Computed values

PET-OMat-S (machine-learned potential) predicts that aluminum incorporated on the silicon sublattice (Al(Si)) (site 1 of 3) in monoclinic ordered Ge1.5Si1.5N4 (Pm, #6) (substituted fraction x = 1/6) has a substitution energy of 0.74 eV.
DFT (LDA) predicts that hexagonal cesium nickel chloride CsNiCl3 (P63/mmc, #194) has a total magnetic moment per atom of 0.40 μB per atom.
r2SCAN+D4 gives the (11-20) surface of Li4AgCuSb2 (R3m) (6.9 Å film) an EA of 3.26 eV.
DFT-r2SCAN predicts that the (110) surface of cubic intermetallic TiCo (Pm-3m, #221) (film thickness 6.2 Å) (remark: doubtful: it includes the strain energy of another functional's geometry) has a γ_surf of 2.25 J/m2.
SevenNet-l3i5 (machine-learned potential) gives sulfur incorporated on the fluorine sublattice (S(F)) (site 3 of 3) in rhombohedral Ba2HF3 (R3m, #160) (substituted fraction x = 1/12) a substitution energy of 4.85 eV.
DFT-r2SCAN predicts that simple cubic Ge has a density of states within about 0.4 eV of the Fermi energy of 0.438 states/eV per atom.
DFT (LDA) predicts that the (001) surface of MnP-type PdSi (Pnma, #62) (film thickness 9.1 Å) (remark: doubtful: it includes the strain energy of another functional's geometry) has a γ_surf of 1.90 J/m2.
DFT-PBE gives the (001) surface of pseudobrookite-type MgTi2O5 (film thickness 15.2 Å) a γ_surf of 1.06 J/m2.
DFT-r2SCAN gives monoclinic ordered CdAl0.5Ga1.5Se4 (C2, #5) a direction-averaged hole mass m_h (harmonic mean) of 0.399 m0 and a mixing enthalpy with respect to I-4 CdGa2Se4 and I-4 CdAl2Se4 of 0.553 meV/atom.
mBJ gives tetragonal ordered BaZr0.5Ti0.5O3 (P4/mmm, #123) a calculated band gap E_g of 3.10 eV. In experiments on BaZr0.5Ti0.5O3 (alloy, Pm-3m), the band gap is 3.3 eV (diffuse reflectance).
HSE06@PBE predicts that a two-dimensional crystal of rhombohedral SbBiSeTe2 (R3m, #160) (layer count 1) has a calculated smallest direct gap of 1.440 eV.
DFT-PBEsol gives the neutral arsenic vacancy (V(As)) (5-fold site) in monoclinic tantalum arsenide TaAs2 (C2/m, #12) (supercell of 36 atoms) a calculated E_LUMO − E_HOMO of 0.000 eV.
DFT-PBEsol predicts that the (11-20) surface of hexagonal Ba2Li2CS (P-6m2, #187) (film thickness 6.2 Å) has a VBM depth below vacuum of 2.46 eV.
DFT-PBE predicts that Hf2TiSiO8 (Pm) has a calculated band gap E_g of 3.10 eV.
PET-OMat-S (machine-learned potential) gives a neutral Al vacancy (next to 12 Al) in AgAl3 (P4/mmm) (under -1% of biaxial strain in the (001) plane, 32-atom cell, Ag-rich) a ΔE_f of 0.50 eV.
DFT-PBE gives the (10-10) surface of rhombohedral intermetallic NiFe (R-3m, #166) (film thickness 5.8 Å) a total magnetic moment per atom of 1.77 μB per atom.
DFT (LDA) predicts that the (11-20) surface of trigonal sodium chromium sulfide NaCrS2 (P-3m1, #164) (film thickness 5.3 Å) (remark: doubtful: it includes the strain energy of another functional's geometry) has a γ_surf of 0.98 J/m2.
DFT-PBE predicts that a neutral fluorine interstitial defect (F(i)) in monoclinic ordered Ge0.75Si0.25O2 (P2, #3) (supercell of 24 atoms) has a max. displacement of host atoms of 0.582 Å.
PBEsol+D3(BJ) predicts that Br substituting for Te in TlGaSeTe (R3m) (1 in 7) (remark: doubtful: it includes the strain energy of another functional's geometry) has a substitution energy of 0.13 eV.
DFT-PBEsol predicts that a neutral Si-on-Ta antisite in Ta2Si (I4/mcm) (24-atom cell, Si-rich) (remark: doubtful: it includes the strain energy of another functional's geometry) has a ΔE_f of 1.13 eV.
WC predicts that a neutral silicon-on-cobalt antisite defect (Si(Co)) in CaF2-type CoSi2 (24-atom cell, Si-rich growth conditions) (remark: doubtful: it includes the strain energy of another functional's geometry) has a ΔE_f of 0.47 eV.
DFT-PBE gives the (100) surface of Ti4CS (I-4m2) (6.7 Å film) a γ_surf of 1.11 J/m2.
DFT-PBEsol gives monoclinic ordered PdGe0.125Si0.875 (Pm, #6) a density of states within about 0.4 eV of the Fermi energy of 0.295 states/eV per atom.
PET-OMat-S (machine-learned potential) gives a neutral phosphorus interstitial (P(i)) in monoclinic gallium phosphide GaP (C2/m, #12) (biaxially strained by -1% in the (11-20) plane, supercell of 36 atoms, gallium-rich) a ΔE_f of 3.50 eV.